First-principles data

| compound | symmetry | system | observed | theory | remark | result |
|---|---|---|---|---|---|---|
| PdNiGeSi | P4mm | +0.8% biaxial strain in the (100) plane | - | DFT (r2SCAN) | - | DOS near EF (about ±0.2 eV) 0.282 states/eV per atom |
| HfMoSe3Te | P3m1 | - | - | r²SCAN+rVV10 | - | DOS near EF (about ±0.2 eV) 0.282 states/eV per atom |
| DyTiSi | P4/nmm | - | ordered moment 9.4 μB (for Dy, give or take 0.3, at 2 K, by neutron diffraction, on a powder) | DFT (PBE) | - | DOS near EF (about ±0.2 eV) 2.774 states/eV per atom; spin polarisation in the vicinity of the Fermi level -60.43 %; largest atomic spin magnetic moment 4.777 μB |
| VMoTe4 | P-6m2 | - | - | rev-vdW-DF2 | - | DOS near EF (about ±0.2 eV) 0.301 states/eV per atom; spin polarisation in the vicinity of the Fermi level -24.81 %; largest atomic spin magnetic moment 0.854 μB |
| cubic perovskite SrNbO3 | Pm-3m | - | - | DFT (LDA) | - | DOS near EF (about ±0.2 eV) 0.234 states/eV per atom |
| Ag2NiSn | Pmm2 | - | - | DFT (PBEsol) | - | DOS near EF (about ±0.2 eV) 0.481 states/eV per atom |
| Fe2Mn | I4/mmm | - | - | WC | doubtful | DOS near EF (about ±0.2 eV) 1.135 states/eV per atom; mean Fermi speed 3.260 10⁵ m/s; spin polarisation in the vicinity of the Fermi level -10.04 %; largest atomic spin magnetic moment 1.464 μB |
| W3MoIr2Cu2 | Pm | +1.5% biaxial strain in the (010) plane | - | DFT (PBEsol) | - | DOS near EF (about ±0.2 eV) 0.732 states/eV per atom; elastic strain energy 10.46 meV atom⁻¹; average in-plane stress (tensile positive) 7.762 GPa |
| HfZrNb2Si4 | Pmmm | - | - | DFT (PBEsol) | - | DOS near EF (about ±0.2 eV) 0.501 states/eV per atom |
| rock-salt niobium(IV) carbide | - | P = 10 GPa | - | DFT (PBE) | - | DOS near EF (about ±0.2 eV) 0.357 states/eV per atom; mean Fermi speed 8.252 10⁵ m/s; enthalpy relative to the zinc-blende phase -752.9 meV atom⁻¹ |
| Cu2FeSnSe4 | I-42m | - | - | DFT (LDA) | not the ground state | DOS near EF (about ±0.2 eV) 0.470 states/eV per atom; spin polarisation in the vicinity of the Fermi level -47.17 %; largest atomic spin magnetic moment 3.135 μB |
| MnPtNi2 | R-3m | - | - | DFT (PBE) | not the ground state | DOS near EF (about ±0.2 eV) 1.410 states/eV per atom; mean Fermi speed 2.482 10⁵ m/s; spin polarisation in the vicinity of the Fermi level -4.76 %; largest atomic spin magnetic moment 2.835 μB |
| Co7Pd3 | P3m1 | - | - | DFT (PBEsol) | - | DOS near EF (about ±0.2 eV) 0.918 states/eV per atom; spin polarisation in the vicinity of the Fermi level -66.88 %; largest atomic spin magnetic moment 1.993 μB |
| Hf2Ti3N5 | R-3m | +2.4% uniaxial strain along [0001] | - | DFT (PBEsol) | - | DOS near EF (about ±0.2 eV) 0.381 states/eV per atom; elastic strain energy 6.746 meV atom⁻¹; σ (uniaxial, tension positive) 8.935 GPa |
| austenite (elemental iron) | - | - | ordered moment 0.7 μB (γ (fcc), for Fe, approximate, metastable γ-Fe at low temperature) | DFT (PBEsol) | not the ground state | DOS near EF (about ±0.2 eV) 1.611 states/eV per atom; mean Fermi speed 3.673 10⁵ m/s; spin polarisation in the vicinity of the Fermi level 3.06 %; largest atomic spin magnetic moment 0.885 μB |
| CoP | P-6m2 | - | - | LAK | - | DOS near EF (about ±0.2 eV) 0.719 states/eV per atom; mean Fermi speed 3.808 10⁵ m/s |